zinc-blende ZnSe [F-43m] by HSE06, on the structure from r2SCAN+rVV10, of the electrons alone, at long wavelengths => refractive index in HSE06 2.454, birefringence in HSE06 0.000 [expt.: refractive index 2.4462 (polycrystal, at 2000 nm, 293 K)]
Ru$_{2}$Cd$_{3}$O$_{9}$ [P$\bar{1}$] by HSE06, on the structure from r2SCAN, of the electrons alone, at long wavelengths => refractive index in HSE06 2.392, birefringence in HSE06 0.324